compound	space group	case	measured	theory	remark	calculated band gap [eV]
HfZr3O8	P-4m2	-	-	DFT-PBE	-	4.17
TiCrO2Cl2	Pmm2, orthorhombic	-	-	rVV10	-	0.00
indium gallium aluminum selenide (In2GaAlSe6)	P-6m2, hexagonal	-	-	HSE03	doubtful: the step to a band edge, which was taken from another method's bands, may not hold here	0.00
hexagonal GST	-	+2% uniaxial strain along [11-20], other dimensions held	unstrained Ge2Sb2Te5 (hexagonal, P-3m1): optical gap 0.5 eV	optB88-vdW	-	0.43
Ba2CoMoO6	Fm-3m	at 10 GPa	-	DFT (r2SCAN)	-	0.00
Mn3AlC	Pm-3m	-1.6% uniaxial strain along [110]	-	DFT-PBE	-	0.00
Zn-Al compound ZnAl	Pm-3m, cubic	-	-	DFT-PBEsol	-	0.00
tungsten disulfide	Fd-3m, cubic	-	WS2 (P63/mmc): band gap 1.4 eV (indirect, bulk)	hybrid DFT (HSE06)	-	0.00
ordered InP0.5As0.5	P3m1, trigonal	+3% biaxial strain in the (0001) plane, other dimensions held	-	DFT-PBEsol	doubtful: the gap is so narrow that the bands may be crossed or inverted	0.02
indium gallium aluminum nitride (In2GaAlN4)	Pm, monoclinic	-	-	PBE0@PBE	-	2.39
silver gallium sulfide	P-4m2, tetragonal	-	AgGaS2 (chalcopyrite, I-42d): band gap 2.6 eV (direct, approximate)	HSE06+D3(BJ)	-	1.85
Al3As2Sb	I-4m2, tetragonal	-0.75% uniaxial strain along [001]	-	HSE06@PBE	-	1.81
ordered Cd0.5Zn0.5Te	P4/mmm, tetragonal	-	-	DFT (LDA)	-	0.00
Ni-Al compound Ni3Al7	Im-3m, cubic	-	-	DFT-PBE	-	0.00
Ta3VO10	Amm2	+1.5% shear strain between [001] and [100]	-	DFT-PBE	-	1.95
B2PSb	R3m, rhombohedral	at 8 GPa	-	DFT-PBEsol	-	0.19
WSSe	R3m, rhombohedral	-	WSSe (R3m): optical gap 1.84 eV (film, 1 layer, photoluminescence band centre)	rev-vdW-DF2	-	0.93
WMoTe4	P-6m2	+1.5% biaxial strain in the (0001) plane	-	GW (G₀W₀@PBE)	-	1.01
hafnium zirconium tin selenide (HfZrSnSe6)	P3m1, trigonal	-	-	HSE06@PBE	-	0.96
Pb2Si3C5	C2, monoclinic	-	-	HSE06@PBE	-	2.47
ordered Hf0.2Ti0.8Se2	P-3m1, trigonal	-1.5% biaxial strain in the (0001) plane	-	PBE+D3(BJ)	-	0.00
AgCl	Fm-3m	on the lattice of AgBr	unstrained AgCl (Fm-3m): band gap 3.3 eV (approximate)	WC	-	0.81
alpha-quartz SiO2	P3221	+1.2% biaxial strain in the (0001) plane	unstrained SiO2 (quartz, P3121): band gap 9.0 eV (approximate)	HSE06@PBE	-	7.60
lithium titanium nitride (LiTi2N3)	Cmcm, orthorhombic	-	-	HSEsol	-	0.55
ordered Cd0.5Zn0.5S	P6_3mc, hexagonal	-	-	DFT (LDA)	-	1.44
magnesium silicon nitride	P-6m2, hexagonal	-	MgSiN2 (Pna21): band gap 5.6 eV (X-ray emission and absorption)	DFT-PBEsol	-	0.00
KAgO	F-43m	-	-	RPBE	-	0.00
LiAuTa2O6	R3	-	-	HSE03	-	2.74
calcium titanate	P4mm, tetragonal	-	CaTiO3 (Pnma): band gap 3.49 eV	GW (G₀W₀@PBE)	-	3.98
calcium neodymium vanadium oxide (CaNdV2O5)	P4/mmm, tetragonal	on the lattice of BaNdV2O5	-	DFT-PBEsol	-	0.00
niobium molybdenum sulfide (NbMoS4)	P-6m2, hexagonal	-0.75% uniaxial strain along [11-20]	-	PBE+D2	-	0.00
scandium oxide	C2/m, monoclinic	-	Sc2O3 (cubic, Ia-3): band gap 6.0 eV	hybrid DFT (HSE06)	-	5.55